Simulation summary

| compound | space group | system | theory | result | experiment |
|---|---|---|---|---|---|
| SnTiCa2O6 | Pmm2, No. 25 | - | PBEsol | electron effective mass m* 1.77 m0 | - |
| In2Ag3Au | P-6m2, No. 187 | (0001) plane strained biaxially by +3.6%, remaining dimensions unchanged | MACE-MPA-0 (machine-learned potential) | E(ε) − E(0) 22.84 meV/atom; avg. in-plane stress (+ = tension) 4.518 GPa | - |
| KF | Fm-3m, No. 225 | under uniaxial strain of +1% in the [111] direction | LDA | atomic volume 17.2 A^3/atom | unstrained KF (Fm-3m): volume = 19.11 Å³/atom (diffraction) |
| Ta2N | P-3m1, No. 164 | under uniaxial strain of -3.6% in the [0001] direction | PBEsol | atomic volume 13.1 A^3/atom | - |